rev-vdW-DF2 gives NbAuAl (space group P6̄m2) a mean density of states in a window of roughly ±0.2 eV centred on EF of 0.668 states/eV per atom and an average band velocity magnitude at EF of 2.783 10⁵ m/s.
PBEsol+D3 predicts that ordered Sn₀.₅Ge₁.₅C (space group P3m1) (-1.6% biaxial strain in the (0001) plane) has a mean density of states in a window of roughly ±0.2 eV centred on EF of 0.158 states/eV per atom.
r2SCAN+SOC predicts that ZrCu2Ni2Ga (space group Imm2) (+0.5% biaxial strain in the (001) plane) has a mean density of states in a window of roughly ±0.2 eV centred on EF of 0.696 states/eV per atom.
rev-vdW-DF2 gives Nb2B (space group R3m) a mean density of states in a window of roughly ±0.2 eV centred on EF of 0.780 states/eV per atom.
PBEsol predicts that Hf₂Ti₂O (space group P3̄m1) (on the lattice of Hf2Zr2O) has a mean density of states in a window of roughly ±0.2 eV centred on EF of 0.953 states/eV per atom.
r²SCAN predicts that LuNi₂B₂C (space group I4/mmm) (+0.5% uniaxial strain along [001]) has a mean density of states in a window of roughly ±0.2 eV centred on EF of 0.498 states/eV per atom, a direction-averaged ωp of 4.808 eV, an ωp (basal plane) of 4.837 eV, an ωp ∥ c of 4.747 eV, an orientation-averaged ρλ product of 9.521 10⁻¹⁶ Ω m² and a ρ0λ within the basal plane of 9.600 10⁻¹⁶ Ω m². In experiments on unstrained LuNi2B2C (I4/mmm), the plasma energy is 4 eV (single crystal) and the plasma energy is 3.3 eV (in the basal plane, infrared reflectance).
r²SCAN predicts that NiAs-type TiAs (at 6 GPa) has a mean density of states in a window of roughly ±0.2 eV centred on EF of 0.722 states/eV per atom, an average band velocity magnitude at EF of 3.298 10⁵ m/s, a direction-averaged ωp of 3.624 eV, an ωp (basal plane) of 3.134 eV, an ωp ∥ c of 4.444 eV and an orientation-averaged ρλ product of 12.96 10⁻¹⁶ Ω m².
r2SCAN+rVV10 gives Ag₂Cu₃ (space group C2/m) (on the lattice of Pd2Cu3) a mean density of states in a window of roughly ±0.2 eV centred on EF of 0.263 states/eV per atom.
optB88-vdW gives LiZrCu₄ (space group F4̄3m) a mean density of states in a window of roughly ±0.2 eV centred on EF of 0.591 states/eV per atom.
HSE06 gives SnWS₃Se (space group P3m1) a mean density of states in a window of roughly ±0.2 eV centred on EF of 0.211 states/eV per atom.
HSE06 gives Ni₂CuAl₃ (space group P3̄m1) a mean density of states in a window of roughly ±0.2 eV centred on EF of 0.193 states/eV per atom, a G_Hill of 78.49 GPa, a polycrystalline Young's modulus (Hill) of 201.5 GPa, a C11 of 287.7 GPa, a C12 of 100.1 GPa and a C13 of 77.27 GPa.
PBEsol gives TiB3N4 (space group Pm) a mean density of states in a window of roughly ±0.2 eV centred on EF of 0.206 states/eV per atom, a G_Hill of 168.7 GPa, a polycrystalline Young's modulus (Hill) of 415.3 GPa, a VRH Poisson's ratio of 0.231, an aggregate compressional wave velocity VP of 11.44 km s⁻¹ and a speed of sound (shear waves, polycrystal) of 6.762 km s⁻¹.
r2SCAN+SOC gives CaIrGa3 (space group I4mm) a mean density of states in a window of roughly ±0.2 eV centred on EF of 0.458 states/eV per atom.
GFN1-xTB (tight binding) predicts that ZrPt₂SSe₅ (space group P3m1) (remark: doubtful: it relaxed to a cell whose proportions differ from the given one's by over 8%) has a mean density of states in a window of roughly ±0.2 eV centred on EF of 0.749 states/eV per atom.
mBEEF gives Sn₃SSe₂Te₃ (space group P3m1) (on the lattice of Pt3SSe2Te3) (remark: doubtful) a mean density of states in a window of roughly ±0.2 eV centred on EF of 0.375 states/eV per atom.
WC gives Sr₂Au₃Ge (space group R3̄m) (+1.5% biaxial strain in the (0001) plane) a mean density of states in a window of roughly ±0.2 eV centred on EF of 0.406 states/eV per atom.
LAK predicts that Ni2AgSn (space group P63/mmc) has a mean density of states in a window of roughly ±0.2 eV centred on EF of 0.656 states/eV per atom.
LDA predicts that ZrWMoN₂ (space group Cc) has a mean density of states in a window of roughly ±0.2 eV centred on EF of 0.446 states/eV per atom.
MS1 gives Y₂ZnCo₃ (space group R3̄m) (remark: doubtful: it relaxed to a cell whose proportions differ from the given one's by over 8%) a mean density of states in a window of roughly ±0.2 eV centred on EF of 0.713 states/eV per atom, a spin polarisation in the vicinity of the Fermi level of -6.08 % and a maximum spin magnetic moment on a single atom of 1.553 μB.
r²SCAN predicts that In₃Al₂N₃P₂ (space group R3m) has a mean density of states in a window of roughly ±0.2 eV centred on EF of 0.058 states/eV per atom.
MS1 gives TaZr₃C₂N₂ (space group P6̄m2) a mean density of states in a window of roughly ±0.2 eV centred on EF of 0.352 states/eV per atom.
optB88-vdW predicts that β-AuSe (+1.5% uniaxial strain along [001]) has a mean density of states in a window of roughly ±0.2 eV centred on EF of 0.145 states/eV per atom.
r2SCAN+rVV10 predicts that CuNiSb (space group P4/nmm) has a mean density of states in a window of roughly ±0.2 eV centred on EF of 0.572 states/eV per atom.
r2SCAN+SOC gives TaNbCN (space group R3m) a mean density of states in a window of roughly ±0.2 eV centred on EF of 0.268 states/eV per atom and an average band velocity magnitude at EF of 8.075 10⁵ m/s.
PBEsol gives TaTiSi₂C₄ (space group P3m1) a mean density of states in a window of roughly ±0.2 eV centred on EF of 0.297 states/eV per atom, a G_Hill of 77.89 GPa, a polycrystalline Young's modulus (Hill) of 206.9 GPa, a C11 of 356.1 GPa, a C12 of 118.7 GPa and a C13 of 122.9 GPa.
PBEsol predicts that ordered InAs₀.₅Sb₀.₅ (space group P4/nmm) has a mean density of states in a window of roughly ±0.2 eV centred on EF of 0.377 states/eV per atom.
HSE06 predicts that PtNiGe₂ (space group Pmc2₁) has a mean density of states in a window of roughly ±0.2 eV centred on EF of 0.195 states/eV per atom.
rSCAN predicts that HfNbAsP (space group P-6m2) has a mean density of states in a window of roughly ±0.2 eV centred on EF of 0.419 states/eV per atom.
HISS gives B2 MnPd (space group Pm-3m) (-1% biaxial strain in the (110) plane) (remark: not the ground state) a mean density of states in a window of roughly ±0.2 eV centred on EF of 0.313 states/eV per atom, a spin polarisation in the vicinity of the Fermi level of -13.78 %, a maximum spin magnetic moment on a single atom of 4.547 μB, a strain energy Es of 0.007 meV per atom and an average of the two in-plane principal stresses (tension taken as positive) of -1.623 GPa. Measurements on unstrained MnPd (CuAuI type, P4/mmm) find an ordered moment of 4.4 μB (for Mn, 298 K, neutron diffraction).
r2SCAN+SOC predicts that YLaSi₂ (space group Pmc2₁) has a mean density of states in a window of roughly ±0.2 eV centred on EF of 0.612 states/eV per atom.
r2SCAN+SOC gives Zr₂N (space group I4₁/amd) (+4.5% biaxial strain in the (001) plane, other dimensions held) a mean density of states in a window of roughly ±0.2 eV centred on EF of 0.493 states/eV per atom, a strain energy Es of 78.88 meV per atom and an average of the two in-plane principal stresses (tension taken as positive) of 15.09 GPa.
LDA gives ScTiCuGa (space group P4mm) a mean density of states in a window of roughly ±0.2 eV centred on EF of 0.981 states/eV per atom and an average band velocity magnitude at EF of 1.880 10⁵ m/s.